Computed values

* CaZnSn [#186]: r²SCAN volume 23.6 Å³/atom; vs expt.: volume = 23.86 Å³/atom (diffraction)
* CsPaO3 [#221]: r2SCAN+rVV10 volume 17.2 Å³/atom
* HfZr5N5 [#12]: r2SCANh volume 13.0 Å³/atom
* CaGeSe2 [#14]: r2SCAN+rVV10 volume 25.4 Å³/atom
* V2Cu3Sb4 [#194], no spin: r²SCAN volume 18.4 Å³/atom
* BaSnP [#129]: r²SCAN volume 32.7 Å³/atom
* Ag2MgSiS4 [#121]: r2SCAN+rVV10 volume 21.4 Å³/atom
* Ag2GeTeS2 [#44]: r²SCAN volume 25.3 Å³/atom
* Ca2HoTaO6 [#14]: r²SCAN volume 13.0 Å³/atom
* L21 Fe2NbGa: r²SCAN volume 13.5 Å³/atom
* orthorhombic strontium zirconium oxide [#62]: r²SCAN volume 13.9 Å³/atom; vs expt.: volume = 13.79 Å³/atom (diffraction)
* zircon-type yttrium orthoarsenate [#141]: r2SCAN+rVV10 volume 13.0 Å³/atom; vs expt.: volume = 12.40 Å³/atom (diffraction)
* Ag4TeO5 [#15]: r²SCAN volume 13.7 Å³/atom
* BaMg2(AsO4)2 [R-3]: r²SCAN volume 13.0 Å³/atom
* Mg15PtHf8O32 [P1]: r²SCAN volume 12.8 Å³/atom
* Ni3ZnGa3 [#230]: r²SCAN volume 13.0 Å³/atom; vs expt.: volume = 13.33 Å³/atom (diffraction)
* ilmenite cadmium metastannate: r2SCAN+rVV10 volume 12.9 Å³/atom
* Sr2LaTa3O11 [#44]: r²SCAN volume 14.0 Å³/atom; vs expt.: Sr2LaTa3O11 (Immm): volume = 13.71 Å³/atom (diffraction)
* Hg4CdS5 [#156]: HSE06+D3 volume 24.9 Å³/atom
* Na2Sn(C2O4)2 [#15]: r²SCAN volume 12.6 Å³/atom; vs expt.: volume = 12.73 Å³/atom (diffraction)
* Sr2TaO3N [#71]: r2SCAN+rVV10 volume 14.6 Å³/atom
* tantalum oxide nitride [#12]: r²SCAN volume 13.4 Å³/atom; vs expt.: volume = 13.51 Å³/atom (diffraction)
* CuPt5Se8 [F-43m]: r²SCAN volume 20.7 Å³/atom
* Ca3Ti2O7 [#139]: HSE volume 11.9 Å³/atom